GGA-PBEsol run on hexagonal YPO4 finished: average volume per atom = 14.1 A^3/atom [measured: YPO4 (I41/amd): volume 11.90 Å³/atom (diffraction)]
GGA-PBEsol run on SrCaMg4Sb4 in P2/m finished: average volume per atom = 28.7 A^3/atom
PET-MAD-S 1.6 (machine-learned potential) run on cubic ZrW2 in Fd-3m, no. 227, ε_[111] = +2.4%, uniaxial finished: average volume per atom = 18.9 A^3/atom [measured: unstrained ZrW2 (Fd-3m): volume 18.40 Å³/atom (diffraction)]
PBE+U run on trigonal Ba3CoSi2O8 in P-3m1, no. 164 finished: average volume per atom = 14.6 A^3/atom